First-principles data

HSE06 hybrid DFT run on Co1 La1 O4 Sr1 in Cmcm finished: computed electronic band gap = 2.56 eV
r2SCAN meta-GGA run on Ga4 Ho1 Ni1 in Cmcm finished: V/N = 16.6 A^3/atom [experimental value: volume 16.76 Å³/atom (diffraction)]
r2SCAN+U shifted to the HSE06 gap run on Ca1 Mo1 O6 Sc2 in P1 finished: computed blueshift of the absorption onset from the bandgap = 0.16 eV, photon energy hν at the 10 per micron onset of direct absorption = 4.27 eV, absorption coefficient at 589 nm from direct transitions = 0.62 per μm, η_max of an ideal 0.5 μm thick solar cell (direct transitions only) = 8.6 %
r2SCAN meta-GGA run on Co1 Ir3 Si4 Zr2 in P-4m2, 193Ir Mössbauer spectrum finished: mean IS (vs. metallic Ir) = 1.11 mm/s
r2SCAN meta-GGA run on Ba2 Ge1 Pd3 Sn4 in P-4m2 finished: reflectance at a wavelength of 450 nm = 41 %, reflectance at a wavelength of 550 nm = 52 %, reflectance at a wavelength of 633 nm = 61 %, reflectance at a wavelength of 650 nm = 63 %
r2SCAN meta-GGA run on Ba1 N2 Zr1 in P4/nmm finished: elastic constant C11 = 162 GPa, elastic constant C12 = 118 GPa, elastic constant C13 = 72.9 GPa, elastic constant C33 = 137 GPa, elastic constant C44 = 36.1 GPa, elastic constant C66 = 102 GPa
r2SCAN+rVV10 run on NaEu(C2O4)(SO3)·3H2O in P-1 finished: magnetization = 0.32 T
r2SCAN meta-GGA run on Au4 Ga2 Sn5 in C2/m finished: avg. Bader charge (Au) = -0.90 e, avg. Bader charge (Ga) = 0.57 e, avg. Bader charge (Sn) = 0.50 e